Simulation summary

DFT (r2SCAN) predicts that Si2GeSn in P3m1 (at 4 GPa) has a computed smallest direct gap of 0.224 eV.

hybrid DFT (HSE06) gives Cd1 S1 Se1 Zn1 in I212121 a computed smallest direct gap of 2.091 eV. In experiments on Cd0.5Zn0.5S0.5Se0.5 (wurtzite, P63mc), the band gap is 2.45 eV (film, 300 K, optical transmission).

HSE06@PBE gives GeSnO4 in Cmmm a computed smallest direct gap of 2.761 eV.

DFT (r2SCAN) gives α-gallium(III) oxide in R-3c (+3% (0001) biaxial strain, out-of-plane dimension fixed) a computed smallest direct gap of 2.815 eV. Experiment gives unstrained Ga2O3 (corundum, R-3c) a smallest direct gap of 5.32 eV.

DFT (r2SCAN) predicts that a two-dimensional structure of Br6 Ge1 Hg1 has a computed smallest direct gap of 1.806 eV.

HSE06@PBE predicts that As1 B1 Ga1 P1 in R3m (-0.75% axial strain in the [1-100] direction) has a computed smallest direct gap of 2.009 eV.

WC gives Cl1 K4 P1 in P-6m2 a computed smallest direct gap of 0.587 eV.

r²SCAN+D3(BJ) gives MgCdZnS3 in P3m1 a computed smallest direct gap of 2.085 eV.

HSE06@PBE gives Ge1 O16 Si6 Sn1 in C2 a computed smallest direct gap of 5.857 eV.

DFT (PBE) predicts that Al2 Hf1 Mg1 O6 in P4/mmm has a computed smallest direct gap of 2.878 eV.

r²SCANh predicts that CaTiO3 (calcium titanate) in Cmcm has a computed smallest direct gap of 3.384 eV. In experiments on CaTiO3 (orthorhombic perovskite, Pnma), the smallest direct gap is 3.5 eV (Gamma-Gamma, approximate).

DFT (PBEsol) gives a two-dimensional structure of Bi5 Sb1 Se1 Te8 (both in-plane lattice constants changed by -2%) a computed smallest direct gap of 1.135 eV.